First-principles data

PBE gives Ca₂Cu₆P₅ [I4/mmm] (biaxially strained by +2% in the (001) plane, cell otherwise fixed) a computed energy gap of 0.00 eV. Measurements on unstrained Ca2Cu6P5 (I4/mmm) find a band gap of 0 eV (a metal, no gap).

PBEsol predicts that ordered In₀.₇₅Ga₀.₂₅N [Pm] (+2% (001) biaxial strain) has a strain energy of 8.297 meV atom⁻¹ and a mean in-plane stress σ_∥ (positive = tensile) of 4.709 GPa.

MACE-MPA-0 (machine-learned potential) gives Co₅Cu [P3̄m1] an elastic stiffness coefficient c44 of 76.34 GPa.

PET-OMat-S (machine-learned potential) gives Sc3SnN [Pm-3m] a frequency of the lowest Γ-point optical mode (negative values denote imaginary frequencies) of 142.6 cm^-1.

PBE gives Cu₃Pd₃Sb₂ [I4̄m2] a DOS within ~0.2 eV of E_F of 0.508 states/eV per atom.

PBE gives PtNi₃GeSi₃ [Pm] (-2.4% (001) biaxial strain) a cell volume per atom of 13.1 Å³ per atom.

SevenNet-l3i5 (machine-learned potential) gives TaW₃Si₈ [Pmmm] (+2% (001) biaxial strain) a cell volume per atom of 14.4 Å³ per atom.

PBEsol gives TiVGe2 [Pmmm] a volumetric mass density of 6.888 g/cm3, a mean nearest-neighbour distance of 2.560 Å, a lattice parameter a of 3.496 Å, a unit-cell parameter b of 3.742 Å, a c lattice constant of 4.498 Å and an average of the 12 shortest interatomic distances from the Ge site of 2.778 Å.

rSCAN predicts that a free-standing 2D crystal of YCl₃ (yttrium chloride) has a valence band maximum below the vacuum level of 8.81 eV.

PBE+U predicts that Eu₂Cu₃P₄ [Ibam] has a largest local spin magnetic moment μ_spin of 6.710 μB.

r²SCAN predicts that ordered PtGe₀.₂₅Si₀.₇₅ [Pm] has an E_f of -0.63 eV atom⁻¹.

PW91 predicts that BP [Fm-3m] (remark: doubtful: it includes the strain energy of another functional's geometry) has a relative energy vs. the sphalerite-type polymorph of 1096 meV atom⁻¹.

PBE+D3 predicts that ordered Sn₀.₅Ge₀.₅N [Ima2] (+0.5% (001) biaxial strain) has a hole conductivity effective mass (directional harmonic mean) of 0.629 m₀.

PBE gives IrSi (iridium monosilicide) [P2₁3] a cell volume per atom of 13.6 Å³ per atom. Experimentally, IrSi (Pnma) has a volume of 13.99 Å³/atom (diffraction).

PBE gives Hf2ZrNbO8 [Pmm2] (+1.5% biaxial strain in the (001) plane) a maximum distance from Nb to its first-shell neighbors of 2.062 Å and a strain along the (001) plane normal of -0.624 %.

PET-OMat-S (machine-learned potential) gives PtFe [Pm3̄m] (keeping the CoFe lattice) an elastic stiffness coefficient c11 of 351.8 GPa, an elastic stiffness coefficient c12 of 642.5 GPa and an elastic stiffness coefficient c44 of 292.6 GPa.

LDA gives InGa₂PAs₂ [Imm2] a cell volume per atom of 23.2 Å³ per atom.

r²SCAN gives WSeO₆ [Cmm2] (keeping the WMoO₆ lattice) a mean nearest-neighbour distance of 1.708 Å and an average of the 3 shortest interatomic distances from the Se site of 1.640 Å.

PBE0@PBE predicts that Sr₂ZrSnO₆ [I4/m] (+2.25% (001) biaxial strain) has a computed energy gap of 6.48 eV.

PBE predicts that CuCrOS [Pm] (remark: doubtful) has an effective mass of electrons of 1.38 m₀.

HSE06@PBE predicts that InNbO₂S₂ [P2₁] (+0.8% (001) biaxial strain) has a computed energy gap of 2.77 eV.

PBE predicts that Fe2Mo [P63/mmc] (remark: doubtful) has a lattice parameter a of 4.663 Å, a c lattice constant of 7.784 Å, a volumetric mass density of 9.408 g/cm3 and a mean nearest-neighbour distance of 2.443 Å. Measurements on Fe2Mo (P63/mmc) find a = 4.745, c = 7.734 Å (MgZn2 type, X-ray diffraction).

HSE06 gives BaS [Fm-3m] (on the lattice of PbS) a computed energy gap of 2.70 eV. As measured, unstrained BaS (rock salt, Fm-3m) has a band gap of 3.8 eV.

PBE gives In5P2As2Sb [Imm2] (+3% biaxial strain in the (001) plane) a maximum distance from P to its first-shell neighbors of 2.656 Å and a strain along the (001) plane normal of -3.243 %.